DFT results

| compound | space group | case | method | remark | calculated direct band gap [eV] | measured |
|---|---|---|---|---|---|---|
| LiCd2GaSe4 | I-4 | - | DD-r2SCANH | - | 2.691 | - |
| ScInAl2N4 | R-3m | -3.6% biaxial strain in the (0001) plane, other dimensions held | B3LYP | - | 3.818 | - |
| rhombohedral LuCoH6 | R-3m, No. 166 | +2.25% equibiaxial strain in (0001) | DFT-HSE06 | - | 3.432 | - |
| orthorhombic SrPbHf2O6 | Imm2, No. 44 | constrained to the BaPbHf2O6 lattice | DFT-HSE06 | - | 5.152 | - |
| tetragonal BeScAlSe4 | I-4, No. 82 | constrained to the BeGaAlSe4 lattice | BEEF-vdW | - | 2.298 | - |
| shcherbinaite (vanadium pentoxide) | - | - | DFT-PBEsol | - | 2.082 | smallest direct gap 2.3 eV (powder, diffuse reflectance) |
| orthorhombic Mg5CdO6 | Amm2, No. 38 | - | DFT-HSE06 | - | 3.965 | - |
| tetragonal BeCu2SiS4 | I-42m, No. 121 | +3% equibiaxial strain in (100) | DFT-HSE06 | - | 2.768 | - |
| tetragonal Al2SnTe | I-42d, No. 122 | - | PBEsol+D3 | - | 1.113 | - |
| monoclinic BaCaIn2AsP | C2/m, No. 12 | - | optB86b-vdW | - | 0.198 | - |
| trigonal Sn2GeSSe5 | P3m1, No. 156 | - | DFT (LDA) | doubtful: the gap is so narrow that the bands may be crossed or inverted | 0.397 | - |
| orthorhombic Sn2CN4 | Aea2, No. 41 | [001] axis strained uniaxially by +2.4% | BLYP | - | 1.254 | - |
| orthorhombic CsRbSbF5 | Amm2, No. 38 | -0.8% equibiaxial strain in (100) | DFT-HSE06 | - | 6.200 | - |
| orthorhombic TiSi3O8 | Cmmm, No. 65 | - | rVV10 | - | 1.660 | - |
| CdZn4Te5 | R3m | - | DFT-HSE06 | - | 1.826 | - |
| trigonal InAl3N4 | P3m1, No. 156 | +2.4% (0001) biaxial strain, out-of-plane dimension fixed | HSEsol | - | 2.539 | - |
| Cd2HgSTe2 | Imm2 | - | HISS | - | 1.197 | - |
| rhombohedral boron monosulfide | - | - | N12-SX | - | 4.285 | - |
| 10H-silicon carbide | P3m1, No. 156 | [0001] axis strained uniaxially by -1% | PBE0-1/3 | - | 5.517 | unstrained SiC (3C, F-43m): smallest direct gap 6.0 eV (298 K) |
| trigonal MgHgTe2 | P3m1, No. 156 | constrained to the CdHgTe2 lattice | B1WC | - | 1.056 | - |
| tetragonal B2CTe | I-42d, No. 122 | - | SCAN | - | 0.546 | - |
| orthorhombic magnesium molybdate | Cmcm, No. 63 | - | sX-LDA | - | 5.257 | MgMoO4 (C2/m): band gap 4.97 eV (single crystal, optical absorption edge) |
| orthorhombic TeOBr2 | Pca2_1, No. 29 | - | r2SCAN+D3(BJ) | doubtful: it relaxed to a cell whose proportions differ from the given one's by over 8% | 2.563 | - |
| Mg2ZnSSe2 | Cmc21 | - | DFT-PBEsol | - | 2.360 | - |